First-principles data

- LaFeO3 perovskite [Pnma, no. 62]: r2SCAN calculated least direct gap 1.73 eV
- Ba2ZrS4 [I4/mmm, no. 139], geometry from r2SCAN plus rVV10 nonlocal correlation: QSGW calculated least direct gap 2.27 eV
- Rb2TeI6 [Fm-3m, no. 225]: LAK calculated least direct gap 1.75 eV
- YInO3 [P63cm]: HSEsol calculated least direct gap 3.92 eV
- spinel Sn3N4: OFR2 calculated least direct gap 0.42 eV [observed: band gap = 1.55 eV (γ, spinel)]
- NiPS3 [C2/m], on the r2SCAN+rVV10 structure: PBE0 calculated least direct gap 3.74 eV [observed: band gap = 1.6 eV]
- Cs5P5Se12 [P-4, no. 81]: r2SCAN0 calculated least direct gap 3.40 eV [observed: optical gap = 2.17 eV (approximate absorption edge)]
- CsDyZnTe3 [Cmcm, no. 63], geometry from r2SCAN plus rVV10 nonlocal correlation: PBE0 (remark: 4f levels left out) calculated least direct gap 2.74 eV [observed: band gap = 2.12 eV (orthorhombic, approximate)]
- LiCrGe2O6 [P2_1/c, no. 14]: rev-vdW-DF2 calculated least direct gap 1.80 eV
- marcasite-type OsP2: revPBE calculated least direct gap 1.04 eV
- alpha-BiB3O6 [C2]: HSEsol calculated least direct gap 5.84 eV
- HgSO4 [Pmn2_1, no. 31]: HSE06, corrected for spin-orbit coupling calculated least direct gap 3.70 eV